Calculated properties

We ran revTPSS on TaWS₂Se₂ [P3m1] and found that its density of states within about 0.2 eV of the Fermi level is 0.424 states/eV per atom.
In experiments on unstrained Ag (P63/mmc), the volume is 17.81 Å³/atom (diffraction). When 2H-elemental silver ((10-10) biaxial strain, ε = +2.4%) is calculated with SCC-DFTB (tight binding), the volume is 19.5 Å³ per atom.
Measurements on CdSe (F-43m) find a = 6.05 Å (β (cubic)) and a density of 5.66 g/cm³ (zinc blende). We ran DFT-LDA on zincblende cadmium selenide [F-43m] and found that its lattice constant a is 6.016 Å, its density is 5.837 g/cm³, its mean distance to the nearest neighbour is 2.605 Å, its shortest distance from Se to its first shell of neighbours is 2.605 Å and its longest distance from Se to its first shell of neighbours is 2.605 Å.
When HfW₂TiO₈ [Cmmm] (under uniaxial strain of -0.5% in the [001] direction) is calculated with SevenNet-l3i5 (machine-learned potential) (remark: doubtful: it relaxed to a cell whose proportions differ from the given one's by over 8%), the energy relative to the unstrained cell is 0.213 meV/atom and the uniaxial stress, positive in tension is -1.123 GPa.
When cubic perovskite lead hafnate is calculated with DFT (PBE) (remark: doubtful), the hole mass (harmonic mean over directions) is 1.635 m_e.
When CaZn2O3 [P3m1] is calculated with DFT (PBE), the theoretical band gap is 1.14 eV.
We ran PET-OMat-S (machine-learned potential) on W7Cr [C2/m] and found that its shear modulus (Hill average) is 134.3 GPa, its Young's modulus (Hill average) is 347.7 GPa, its Poisson's ratio (Hill average) is 0.295, its longitudinal speed of sound in a polycrystal is 5.104 km/s, its transverse speed of sound in a polycrystal is 2.752 km/s and its elastic Debye temperature is 365.4 K.
When CuGaCd [Pmmm] (-0.75% biaxial strain in the (001) plane) is calculated with DFT (PBEsol) (remark: doubtful), the mean in-plane stress, positive in tension is -1.681 GPa.
When WMoS₄ [P-6m2] (under uniaxial strain of +1% in the [0001] direction) is calculated with rev-vdW-DF2, the energy relative to the unstrained cell is 0.128 meV/atom and the uniaxial stress, positive in tension is 0.472 GPa.
We ran rigid-ion Morse (force field) on Zn₂ZrTiO₆ [R-3] (ordered, space group R-3, 0% unlike pairs) and found that its energy relative to the R3 order is 14.53 meV/atom.
When an ultrathin sheet of Ge₂SSe (+2.4% in-plane biaxial strain) is calculated with DFT (PBE), the mean distance to the nearest neighbour is 2.470 Å, the height between the outermost atoms is 2.477 Å, the shortest distance from Ge to its first shell of neighbours is 2.396 Å and the longest distance from Ge to its first shell of neighbours is 2.649 Å.
We ran optB88-vdW on In₃Ga₂As₅ [I-4m2] ((100) biaxial strain, ε = -1%) and found that its energy relative to the unstrained cell is 1.712 meV/atom and its mean in-plane stress, positive in tension is -1.066 GPa.